DFT results

Calculations on CoRuAgCu (space group Pmm2) with r2SCAN+rVV10 yield a volume of 13.5 Å³/atom.

With MACE-MPA-0 (machine-learned potential), we obtain for VCu₂NaS₄ (space group P-42m) a volume of 25.5 Å³/atom.

With PET-OMat-S (machine-learned potential), we obtain for CdFe₆Si (space group R-3m) a volume of 12.3 Å³/atom.

With LDA, we obtain for C₃H₆CrN₂O₆ (space group P2₁/m) (external pressure of 2 GPa) a volume of 8.7 Å³/atom.

With HSE06, we obtain for ZrNa₂SeO₆ (space group R-3) ((0001) plane strained biaxially by +1%) a volume of 11.1 Å³/atom.

With rVV10, we obtain for C₄Cl₆ (space group C2/m) (external pressure of 1.5 GPa) a volume of 20.1 Å³/atom.

With r²SCAN, we obtain for Li₇Pt (space group Fm-3m) a volume of 15.5 Å³/atom.

Calculations on Pt₂Se₃ (space group R-3m) with rev-vdW-DF2 yield a volume of 20.2 Å³/atom.

With LDA, we obtain for B1 YAs a volume of 23.1 Å³/atom. In experiments on it, the volume is 24.21 Å³/atom (diffraction).

With revTPSS, we obtain for cubic antiperovskite Sr3SiO (space group Pm-3m) a volume of 25.7 Å³/atom. Measurements on Sr3SiO (Pnma) find a volume of 25.54 Å³/atom (diffraction).

With r²SCAN, we obtain for Cu₂CdO₃ (space group Cmmm) a volume of 11.6 Å³/atom.

Calculations on HfTaV2C4 (space group C2/m) (+1.5% uniaxial strain along [100]) with r²SCAN yield a volume of 10.4 Å³/atom.

Calculations on Pb₂Ga₄Ba₃ (space group C2/m) with PBEsol yield a volume of 30.9 Å³/atom.

Calculations on Pb2SeTe (space group Imma) with GFN1-xTB (tight binding) yield a volume of 28.1 Å³/atom.

With r²SCAN, we obtain for VTaSi₂As₂ (space group P4mm) ((110) plane strained biaxially by +1.2%) a volume of 15.5 Å³/atom.

Calculations on Ta4Nb7 (space group P-1) (-1% biaxial strain in the (001) plane) with PET-MAD-S 1.6 (machine-learned potential) yield a volume of 18.1 Å³/atom.

With PBEsol, we obtain for W₈NbTa₂ (space group C2/m) (external pressure of 6 GPa) a volume of 15.8 Å³/atom.

Calculations on WTaS₅ (space group C2/c) with PBEsol yield a volume of 21.0 Å³/atom.

Calculations on AgBaAsO₄ (space group P-42c) with PBEsol yield a volume of 20.7 Å³/atom.

Calculations on Cd₄Au (space group I4/m) with r²SCAN yield a volume of 20.1 Å³/atom.

With PBEsol, we obtain for MoN (space group P63/mmc) (+2.4% uniaxial strain along [1-100]) a volume of 9.9 Å³/atom. In the lab, unstrained MoN (P63mc) shows a volume of 10.01 Å³/atom (diffraction).

Calculations on Ir₂Ta (space group Fd-3m) with SevenNet-l3i5 (machine-learned potential) yield a volume of 15.9 Å³/atom.

With LDA, we obtain for CsBiSe2 (space group R3m) a volume of 32.1 Å³/atom.

With r2SCAN+rVV10, we obtain for Al₄AuCo₃ (space group P3m1) a volume of 13.8 Å³/atom.